compound; symmetry; case; expt.; theory; remark; result
ordered Hf₁.₅Ti₁.₅In; C222, orthorhombic; -; -; HSE06 hybrid DFT; -; V/N 20.0 Å³/atom
Mg2V2O7; P-1; -3% biaxial strain in the (010) plane; unstrained Mg2V2O7 (P-1): static permittivity = 10.5 (polycrystal, microwave dielectric measurement); r2SCAN meta-GGA; -; static dielectric constant κ 11.3
chalcopyrite MgSiAs2; I-42d; -0.8% biaxial strain in the (100) plane; unstrained MgSiAs2 (I-42d): band gap = 1.83 eV; HSE06 hybrid DFT; -; calculated E_g^dir 1.792 eV
Li₂Ag₂TiS₄; I4̄2m, tetragonal; -; -; DFT (PBEsol); -; calculated energy gap 1.50 eV
Cu₂CdSnSSe₃; Cm, monoclinic; -; -; DFT-LDA; without LO-TO splitting; highest phonon wavenumber at q = 0 (without LO–TO splitting) 309 cm-1
ordered K₀.₅Cs₀.₅AlSi; P4mm, tetragonal; -; -; SevenNet-0 (machine-learned potential); "doubtful: it relaxed to a cell whose proportions differ from the given one's by over 8%; without LO-TO splitting"; highest phonon wavenumber at q = 0 (without LO–TO splitting) 320 cm-1
ZrTiV10; C2/m; -; -; r2SCAN+SOC; -; formation energy from the elements 0.11 eV atom⁻¹
ordered Mg₀.₂Zn₀.₈Se₀.₆Te₀.₄; Cm, monoclinic; (001) biaxial strain, ε = +1%; -; r2SCAN meta-GGA; -; "lowest zone-center optical phonon frequency (negative if imaginary) 51.26 cm-1; ε_∞ (isotropic average) 6.482; n_avg (long-wavelength limit, mean over directions) 2.546"
PdNiBr₆; R3̄, rhombohedral; -; -; mBEEF; not the ground state; calculated energy gap 0.49 eV
Mo₂P₃; P6̄m2, hexagonal; (0001) biaxial strain, ε = +1.5%; -; HISS; -; lowest zone-center optical phonon frequency (negative if imaginary) 154.6 cm-1
MgGe₄O₉; C2, monoclinic; -; -; HSE06 hybrid DFT; doubtful; hole effective mass (harmonic mean over directions) 6.968 mₑ
Cs₃WO₃F₃; R3, rhombohedral; -; -; DFT-LDA; -; calculated energy gap 4.56 eV
GaNbO₄ (gallium niobate); I4̄, tetragonal; uniaxially strained by +1% along [110]; unstrained GaNbO4 (C2): volume = 12.59 Å³/atom (diffraction); r2SCAN meta-GGA; -; V/N 25.0 Å³/atom
ordered Ga₀.₂In₀.₈P₀.₄As₀.₆; I4̄m2, tetragonal; -; -; DFT-LDA; -; formation energy from the elements -0.23 eV atom⁻¹
Cs₃LaLu₂S₆; Cm, monoclinic; -; -; PET-OMat-S (machine-learned potential); -; "polycrystalline shear modulus in the Voigt-Reuss-Hill approximation 21.18 GPa; E_Hill 53.90 GPa; Poisson's ratio from the Hill-averaged bulk and shear moduli 0.272; polycrystalline longitudinal sound velocity 3.675 km s⁻¹; S-wave velocity of the polycrystalline material 2.055 km s⁻¹; Θ_D (elastic) 219.7 K"
Tl2CdSnTe3Se; Cm; -; -; PET-MAD-S 1.6 (machine-learned potential); -; formation energy from the elements -0.35 eV atom⁻¹